First-principles data

With HSE06, we obtain for BaV2F6 (space group No. 162) (remark: not the ground state) a maximum local spin moment of 2.457 μ_B.

Calculations on a (11-20) slab of RbCrVCl6 (space group No. 149) (6.2 Å film) with PBEsol yield a maximum local spin moment of 3.249 μ_B.

With PBEsol, we obtain for SrRuTeO6 (space group No. 149) a maximum local spin moment of 1.236 μ_B.

With PBEsol, we obtain for the neutral V_Ac defect in a sheet of Ac2SiBr2 (35-atom cell) a maximum local spin moment of 0.202 μ_B.

With PBEsol, we obtain for a (110) slab of MoGaO3 (space group No. 15) (13.4 Å film) (remark: not the ground state) a maximum local spin moment of 1.812 μ_B.

With PBEsol, we obtain for the Bi_Cu defect in delafossite ScCuO2 (space group No. 166) (1 in 7) (remark: doubtful: differences from other cells or methods may come from unequal k-meshes, smearings or other settings) a maximum local spin moment of 0.197 μ_B.

With r²SCAN, we obtain for a (10-10) slab of Rb2MnHgCl6 (space group No. 148) (8.4 Å film) (remark: not the ground state) a maximum local spin moment of 4.459 μ_B.

Calculations on the Lu_Sr defect in double perovskite strontium aluminum niobate (1 in 8) with HLE16 yield a maximum local spin moment of 0.326 μ_B.

With r²SCAN+rVV10, we obtain for the neutral H_i defect in phosphonium bromide (PH4Br) (space group No. 129) (48-atom cell) (remark: doubtful: differences from other cells or methods may come from unequal k-meshes, smearings or other settings) a maximum local spin moment of 0.313 μ_B.

With BEEF-vdW, we obtain for a neutral Cs vacancy in vacancy-ordered double perovskite Cs2TeBr6 (space group Fm-3m) (36-atom cell) (remark: doubtful: the cell's symmetry or starting geometry may have kept it from a lower structure) a maximum local spin moment of 0.032 μ_B.

Calculations on Cl substituting for O (site 5 of 7) in SrV2P4O14 (space group P-1) (1 in 28) with PBEsol yield a maximum local spin moment of 1.842 μ_B.

With r²SCAN, we obtain for a (110) slab of HfV2O6 (space group No. 12) (12.9 Å film) a maximum local spin moment of 0.809 μ_B.

Calculations on ordered Fe3Si0.5Ge0.5 (space group No. 123) with MS2 yield a maximum local spin moment of 2.531 μ_B.

Calculations on vesignieite (BaH2Cu3V2O10) (space group No. 12) with GAM (remark: not the ground state) yield a maximum local spin moment of 0.591 μ_B.

Calculations on a (100) slab of Li2RuSnO6 (space group No. 34) (9.8 Å film) with HSE06 yield a maximum local spin moment of 1.841 μ_B.

With LDA, we obtain for a two-dimensional (2D) nanosheet of CdMn2Br6 (space group No. 162) (1 layer) a maximum local spin moment of 4.327 μ_B.

Calculations on a (010) slab of MgVO3 (space group No. 63) (20.3 Å film) with HSE06 yield a maximum local spin moment of 0.785 μ_B.

With HSE03, we obtain for 6H-perovskite Ba3LaRu2O9 a maximum local spin moment of 0.900 μ_B. In experiments on it, the ordered moment is 1.3 μB (for Ru, at 1.5 K, by neutron powder diffraction, on a polycrystal).

Calculations on a (110) slab of elpasolite Rb2NaCrF6 (11.9 Å film) with HISS yield a maximum local spin moment of 2.591 μ_B.

With LDA, we obtain for a (100) slab of Sr2MnO3Cl (space group No. 129) (5.8 Å film) a maximum local spin moment of 3.578 μ_B.

With HSE06, we obtain for a (11-20) slab of CrAlF6 (space group No. 148) (7.4 Å film) a maximum local spin moment of 2.568 μ_B.

With r²SCAN-L, we obtain for the neutral C_N defect in CrTiCN (space group No. 2) (32-atom cell) (remark: doubtful: the cells may differ in a second way, such as a distortion that only some of them made, so their differences needn't come from the stated change) a maximum local spin moment of 2.205 μ_B.

Calculations on a (100) slab of β-YF3-type gadolinium fluoride (9.8 Å film) with r²SCAN yield a maximum local spin moment of 6.933 μ_B.

With WC, we obtain for CsMnBr3 (space group P63/mmc) (remark: not the ground state) a maximum local spin moment of 4.499 μ_B. In the lab, it shows an ordered moment of 3.3 μB (for Mn, neutron diffraction).

With HSEsol, we obtain for neptunium monotelluride (NpTe) (space group No. 221) a maximum local spin moment of 4.147 μ_B.

Calculations on a (0001) slab of neptunium tribromide (NpBr3) (space group No. 176) (8.7 Å film) with LDA+U yield a maximum local spin moment of 4.032 μ_B.

With AK13, we obtain for MnPdO4 (space group C2/m) (remark: not the ground state) a maximum local spin moment of 3.052 μ_B.

Calculations on NpSeO5 (space group P21/m) with sX-LDA yield a maximum local spin moment of 1.859 μ_B.

Calculations on a (010) slab of MgMnF4 (space group No. 15) (10.8 Å film) with WC yield a maximum local spin moment of 4.660 μ_B.

Calculations on Cr7Se8 (space group No. 12) with HSE06 yield a maximum local spin moment of 3.553 μ_B.

Calculations on the (010) surface of Sc2V2O7 (space group C2/m) (4.4 Å film) with r²SCAN yield a maximum local spin moment of 0.807 μ_B.

Calculations on the (001) surface of Ti2IrO5 (space group C2/m) (9.7 Å film) with HSE06 yield a maximum local spin moment of 0.627 μ_B.